Q: What does vdW-DF-C09 give for the (110) surface plane of TiO₂-II in Pbcn, No. 60 (7.0-Å-thick slab)?
A: The VBM depth below vacuum is 7.41 eV.
As measured, TiO2 (P42/mnm) has an ionisation energy of 7.67 eV (single crystal, (110) face, UPS work function plus XPS valence-band edge).

Task: estimate the HSE06 result for the (11-20) surface of InCdTiCl6 in P312 (6.6 Å film).
Answer: VBM depth below vacuum 6.42 eV

Task: estimate the r2SCAN result for the (001) surface plane of monoclinic Zr₂N₂O in C2/m, No. 12 (12.2-Å-thick slab).
Answer: VBM depth below vacuum 5.54 eV

Q: What does rev-vdW-DF2 give for the (11-20) surface of Ca4N2BrI in R-3m (3.7 Å film)?
A: The VBM depth below vacuum is 3.45 eV.